PBEsol predicts that Mg₂AsBr [#160] (at 2 GPa) has a cell volume per atom of 26.5 Å3/atom.
r2SCAN+SOC predicts that PbSi₁₁ [#156] has a cell volume per atom of 21.4 Å3/atom.
MACE-MPA-0 (machine-learned potential) predicts that GeSi₅ [#44] has a cell volume per atom of 20.9 Å3/atom.
PBE predicts that Al₂GaBN₄ [#39] has a cell volume per atom of 9.6 Å3/atom.
PBEsol gives Fe5Ni2 [C2/m] a cell volume per atom of 10.9 Å3/atom.
In the lab, RuAl (Pm-3m) shows a volume of 13.39 Å³/atom (diffraction). PET-MAD-S 1.6 (machine-learned potential) predicts that B2 ruthenium aluminide has a cell volume per atom of 13.2 Å3/atom.
As measured, AgKO (I4/mmm) has a volume of 22.40 Å³/atom (diffraction). PBE+D3(BJ) predicts that AgKO [#139] has a cell volume per atom of 22.0 Å3/atom.
GFN1-xTB (tight binding) predicts that ordered AlP₀.₅As₀.₅ [#156] has a cell volume per atom of 21.5 Å3/atom.